| crystal | space group | case | method | E_vac − EF [eV] | measured |
|---|---|---|---|---|---|
| MgAuIn(210) | F-43m | - | r2SCAN+rVV10 | 4.1 | - |
| Pd8Si(301) | I4/mmm | - | r²SCAN | 5.0 | - |
| Mg5Pd3(211) | I4/mcm | - | r2SCAN+rVV10 | 3.6 | - |
| CuSb(11-21) | P63/mmc | - | r²SCAN | 4.5 | - |
| HfCuGeAs(110) | P4/nmm | - | r²SCAN | 4.3 | - |
| iron disilicide (FeSi2) | P4/mmm | (111) face | r²SCAN | 4.9 | FeSi2 (Cmce): work function 4.7 eV (film, ultraviolet photoelectron spectroscopy) |
| Nb5Si4 | P41212 | (110) surface | r²SCAN | 4.5 | - |
| Pd5Se8(100) | F-43m | - | r2SCAN+rVV10 | 5.3 | - |
| Nb5Ge(100) | Cmmm | - | DFT-LDA | 4.7 | - |
| Sc3PtGe3(20-1) | C2/m | - | r²SCAN | 3.3 | - |
| Nb2B(111) | I4/mcm | - | r²SCAN | 3.7 | - |
| NbRe | Cmmm | (131) surface | GGA-PBEsol | 4.1 | - |
| Ta3Al(210) | Pm-3n | - | r²SCAN | 4.3 | - |
| HfMoTc(010) | Cmcm | - | r²SCAN | 4.4 | - |
| BiPtTe(100) | P213 | - | r²SCAN | 4.4 | - |
| MnFe2Sn3(001) | Cmmm | - | r²SCAN | 4.7 | - |
| CaZrPd2(110) | P4/mmm | - | r²SCAN | 3.3 | - |
| Hf2Zr2N3(001) | C2/m | - | r²SCAN | 3.5 | - |
| Pt3Te2(111) | Cmcm | - | r²SCAN | 4.6 | - |
| Hf2Ta2C3(31-1) | C2/m | - | r²SCAN | 3.8 | - |
| Ta3Ni7(1-10) | P-1 | NM calculation | r²SCAN | 4.6 | - |
| 1T-silicon ditelluride(01-13) | P-3m1 | - | vdW-DF3-opt2 | 5.0 | - |
| K3Bi2 | C2/c | (111) surface | r2SCAN+rVV10 | 2.1 | - |
| Tl3PbBi(101) | C2/m | - | r2SCAN+rVV10 | 3.7 | - |